Calculated properties

When alpha-BiB₃O₆ (space group C2, monoclinic) (+2.25% biaxial strain in the (100) plane, other dimensions held) is calculated with DFT (PBE) (remark: without LO-TO splitting), the highest optical phonon frequency at Γ is 1414 cm^-1. Experiment gives unstrained BiB3O6 (C2) a highest zone-centre phonon of 1484 cm⁻¹ (single crystal, 300 K, polarized infrared reflectivity). We ran r2SCAN meta-GGA on brookite TiO2 (space group Pbca) (+5.4% shear strain between [010] and [001]) and found that its average nearest-neighbor distance is 1.882 angstrom, its shortest O nearest-neighbour distance is 1.866 angstrom and its distance from O to its farthest first-shell neighbor is 2.138 angstrom.